Computed values

Q: What does r2SCAN+rVV10 give for Y2Sn3Te6 (C2/m, monoclinic)?
A: The volume is 34 Å3/atom.

Task: estimate the r2SCAN+rVV10 result for B2BiAs (P-4m2, tetragonal).
Answer: volume 17 Å3/atom

Q: What does r2SCAN+U give for NiO2 (Pa-3, cubic)?
A: The volume is 9 Å3/atom.

Task: estimate the r2SCAN result for Mg3Hf2N4 (R-3m).
Answer: volume 12 Å3/atom

Q: What does r2SCAN give for Ba6Gd2Te3O18 (R-3m, rhombohedral)?
A: The volume is 15 Å3/atom.

Task: estimate the r2SCAN+U result for CaMn4O5 (P-1, triclinic).
Answer: volume 11 Å3/atom

Q: What does r2SCAN+U give for VOF (I4/m, tetragonal)?
A: The volume is 14 Å3/atom.

Q: What does r2SCAN give for Y2Al3Ge (R-3m)?
A: The volume is 20 Å3/atom.

Task: estimate the r2SCAN result for Sc3ZnB5 (P-3m1, trigonal).
Answer: volume 11 Å3/atom

Experimentally, GeBr2 (P21/c) has a volume of 30.49 Å³/atom (diffraction).
Task: estimate the r2SCAN+D4 result for GeBr2 (R-3m, rhombohedral).
Answer: volume 30 Å3/atom

Q: What does r2SCAN give for KYMg4Se6 (P-3m1)?
A: The volume is 27 Å3/atom.

Q: What does r2SCAN give for YCu2Ge2 (I4/mmm, tetragonal)?
A: The volume is 17 Å3/atom.

Task: estimate the r2SCAN result for LaAcBeS4 (Imma, orthorhombic).
Answer: volume 26 Å3/atom

Q: What does r2SCAN give for Ba2Ge3O8 (P-3, trigonal)?
A: The volume is 16 Å3/atom.

Q: What does HSE06 give for In2(PO4)F (Pna2_1, orthorhombic)?
A: The volume is 16 Å3/atom.

Q: What does r2SCAN+rVV10 give for MgRhBi (F-43m)?
A: The volume is 21 Å3/atom.

Task: estimate the r2SCAN result for Zr3TiN4 (P-3m1).
Answer: volume 11 Å3/atom

Experimentally, Bi4Si3O12 (I-43d) has a volume of 14.28 Å³/atom (diffraction).
Q: What does r2SCAN give for eulytite (Bi4Si3O12)?
A: The volume is 14 Å3/atom.

Task: estimate the r2SCAN result for Sc4Ru2ZnAl (P4/mmm, tetragonal).
Answer: volume 17 Å3/atom

Q: What does r2SCANh give for Ge2SeS (R3m)?
A: The volume is 28 Å3/atom.

Task: estimate the r2SCAN result for Hf2CdC (P63/mmc).
Answer: volume 18 Å3/atom

Measurements on K3AuO (Pm-3m) find a volume of 28.78 Å³/atom (diffraction).
Q: What does r2SCAN give for antiperovskite K3AuO?
A: The volume is 28 Å3/atom.

Q: What does r2SCAN give for Ni2Co3O9 (P-1, triclinic)?
A: The volume is 9 Å3/atom.

Task: estimate the HSE06 result for NaCu3HfSe4 (P-43m).
Answer: volume 24 Å3/atom